Within r2SCAN+rVV10, tetragonal BaZnSbF (space group P4/nmm) is found to have a bulk modulus of 49 GPa.
YB4 (space group P4/mbm) (no spin) was studied in r2SCAN meta-GGA, where its bulk modulus equals 183 GPa. Experiment gives YB4 (P4/mbm) a bulk modulus of 185 GPa (powder, high-pressure X-ray diffraction).
Within r2SCAN+U, MgHf5V4F30 (space group R-3) is found to have a bulk modulus of 9 GPa.
Within r2SCAN meta-GGA, orthorhombic CsP₂O₄N (space group Pmn2₁) is found to have a bulk modulus of 29 GPa.
Within r2SCAN+U, monoclinic La₂CoTiO₆ (space group C2/m) is found to have a bulk modulus of 166 GPa.
tetragonal Mo₄TcGeB₂ (space group I4/mcm) was studied in r2SCAN meta-GGA, where its bulk modulus equals 275 GPa.
monoclinic K₂NaNbO₄ (space group P2₁/m) was studied in r2SCAN meta-GGA, where its bulk modulus equals 39 GPa.
tetragonal TmIrPtSi₂ (space group P4/nmm) was studied in GGA-PBE, where its bulk modulus equals 175 GPa.